Calculated properties

* EuPdAgAs2 in P4/nmm: MACE-MPA-0 (machine-learned potential) compression modulus 69 GPa
* cubic perovskite CsPbI3: GGA-PBE compression modulus 15 GPa; vs experiment: CsPbI3 (orthorhombic Pnma): bulk modulus = 27.7 GPa (298 K, synchrotron XRD)
* Ta3TiVC5 in I4mm: MACE-MPA-0 (machine-learned potential) compression modulus 331 GPa
* ScYN2 in C2: GGA-PBE compression modulus 174 GPa
* BaPdO2 in P4/mmm: SevenNet-l3i5 (machine-learned potential) compression modulus 94 GPa
* w-BN: rev-vdW-DF2 compression modulus 378 GPa; vs experiment: bulk modulus = 400 GPa (wurtzite, 300 K)
* SnPtS4 in C2/m: PET-OMat-S+D3(BJ) (machine-learned potential) compression modulus 39 GPa
* ordered Ga0.5Al0.5As0.5Sb0.5 in Pmm2: GGA-PBEsol compression modulus 60 GPa
* ordered Hf0.25Ti0.5Zr0.25Si in Pmmm: PET-OMAD-S (machine-learned potential) compression modulus 125 GPa
* TaTiMoP3 in P3m1: PET-OMat-S (machine-learned potential) compression modulus 173 GPa
* In5AlN6 in P31m: r²SCAN compression modulus 151 GPa
* ZnSnO3 in R32: GGA-PBE compression modulus 152 GPa
* Eu3CdO4 in Pm-3m: GGA-PBE compression modulus 95 GPa
* P3Sb in Pm: GGA-PBEsol compression modulus 53 GPa
* ordered Ga0.4Al0.6P0.8As0.2 in Imm2: MACE-MPA-0 (machine-learned potential) compression modulus 89 GPa
* ordered Cs1.5K0.5AgAs in Pm: GGA-PBE compression modulus 15 GPa
* ScCoBC in P4mm: MACE-MPA-0 (machine-learned potential) compression modulus 173 GPa
* ordered Ba0.5Sr0.5RuO3 in Amm2: SevenNet-l3i5 (machine-learned potential) compression modulus 138 GPa
* TiRhAl2 in R-3m: PET-OMat-S (machine-learned potential) compression modulus 117 GPa
* NbTiO4 in Pmn2_1: PET-MAD-S 1.6 (machine-learned potential) compression modulus 219 GPa
* TiVGe4 in F222: PET-OMat-S (machine-learned potential) compression modulus 122 GPa
* α-GeTe in R3m: GGA-PBE compression modulus 33 GPa; vs experiment: bulk modulus = 36.7 GPa (resonant ultrasound spectroscopy at room temperature)
* antiperovskite Sr3PbO in Pm-3m: GGA-PBE compression modulus 39 GPa
* InGa5P3As3 in Pm: MACE-MPA-0+D3(BJ) (machine-learned potential) compression modulus 77 GPa
* InAl5P6 in Pmm2: GFN1-xTB (tight binding) compression modulus 70 GPa
* MgCoO2 in R-3m: PET-OMat-S (machine-learned potential) compression modulus 145 GPa
* Al5P3As2 in R3m: GFN1-xTB (tight binding) compression modulus 69 GPa
* Ag in Fm-3m: optB88-vdW compression modulus 103 GPa; vs experiment: bulk modulus = 103.6 GPa
* Hf5ZrN6 in P2/m: PET-MAD-S 1.6 (machine-learned potential) compression modulus 225 GPa
* SrMnAsBi in I4/mmm: PET-OMat-S (machine-learned potential) compression modulus 16 GPa
* ordered Hf0.4Zr0.6N in R-3m: PET-OMAD-S (machine-learned potential) compression modulus 253 GPa
* Au3Mg in Pm-3m: GGA-PBEsol compression modulus 135 GPa